Formula; Symmetry; System; Theory; Remark; ω_max(Γ) [cm⁻¹]; lab value
HfS2; R-3m; -; LDA; without LO-TO splitting; 333; HfS2 (P-3m1): highest zone-centre phonon = 336 cm⁻¹ (single crystal, Raman scattering)
I2 O1; I4₁/amd; -; r2SCAN+D3(BJ); without LO-TO splitting; 434; -
Pd1 Rh2 Zn3; P4/mmm; -; HSE12s; without LO-TO splitting; 222; -
Ag2 Cd1 Te4 V1; I4̄2m; uniaxial strain ∥ [001]: -1.5%, transverse dimensions constant; r2SCAN; without LO-TO splitting; 267; -
Cr2 Zn1; I4/mmm; with the lattice vectors of Cr₂Al; r2SCAN; without LO-TO splitting; 308; -
Ca3 N3 Ta1; Cmcm; -; MACE-MPA-0 (machine-learned potential); without LO-TO splitting; 746; -
Nb1 Pt3 Ru6 Ta2; C2/m; P = 2 GPa; r2SCAN; without LO-TO splitting; 239; -
BeAgVO4; I-4; -; PBEsol; without LO-TO splitting; 875; -
Ga1 K1 S1 Se1; R3m; with the lattice vectors of TlGaSSe; rVV10; without LO-TO splitting; 259; -
Al3 Cu1 Y2; Cm; -; HSE06; without LO-TO splitting; 352; -
Pb3Sn2ZnTe6; C2/m; -; PBEsol; "doubtful: differences from other cells or methods may come from unequal k-meshes, smearings or other settings; without LO-TO splitting"; 122; -
Ba1 H6 Pd1; R3̄m; -; PET-MAD-S 1.6 (machine-learned potential); without LO-TO splitting; 2121; -
B3 N2 P1; I4̄m2; P = 12 GPa; r2SCAN; without LO-TO splitting; 1090; -
Cd4SSe2Te; P3m1; -; Stillinger-Weber (force field); without LO-TO splitting; 351; -
Hf1 Mg1 Sc2; P4/mmm; -; vdW-DF3-opt2; without LO-TO splitting; 244; -
Pt2 Rh1 Sn1; P4/mmm; -2.4% [110] uniaxial strain; PBEsol; without LO-TO splitting; 214; -
Ga2 Si2 Y1; C2/m; -; PBEsol; without LO-TO splitting; 425; -
cubic boron arsenide; -; (110) in-plane biaxial strain of +2%; GFN1-xTB (tight binding); without LO-TO splitting; 686; unstrained BAs (zinc blende, F-43m): highest zone-centre phonon = 698 cm⁻¹ (single crystal, 294 K, Raman spectroscopy)
Al5 W1; R32; -; HSE06; without LO-TO splitting; 411; -
F4 Tl2 Zn1; I4/mmm; -; PBEsol; without LO-TO splitting; 396; -
Cs1 Sc1 Te2; P6₃/mmc; -; PBEsol; without LO-TO splitting; 241; -
vanadium dioxide; Fm3̄m; with the lattice vectors of CrO₂; r2SCAN; without LO-TO splitting; 599; unstrained VO2 (low-temperature phase, P21/c): highest zone-centre phonon = 710 cm⁻¹ (infrared-active, E perpendicular to a_m, infrared spectroscopy)
Al1 B3 Ga2 N2 P4; Cm; -; PBEsol; without LO-TO splitting; 919; -
Br5 In1 K2; C2; -; r2SCAN; without LO-TO splitting; 214; -
Cd1 Se3 Te1 Zn3; P3m1; +1.5% [112̄0] uniaxial strain; PBEsol; without LO-TO splitting; 221; -
Ga3 La1 Sc2; P4/mmm; +1.6% (001) biaxial strain, out-of-plane dimension fixed; PBEsol; without LO-TO splitting; 219; -
BaSiF6; Fm-3m; -; N12; without LO-TO splitting; 700; -
Bi1 Br6 Cs1 Sr1; P312; -; HSE06; without LO-TO splitting; 157; -
Al7As2Sb5; R3m; +2% uniaxial strain along [11-20], other dimensions held; PBEsol; without LO-TO splitting; 353; -
Os2 Si1 Ti1; Fm3̄m; -; r2SCAN; without LO-TO splitting; 308; -
Au1 Cu3 Ni2; P4/mmm; -; r2SCAN; without LO-TO splitting; 260; -
Mo1 Sn1 Zr6; Pm3̄; -; PBEsol; without LO-TO splitting; 214; -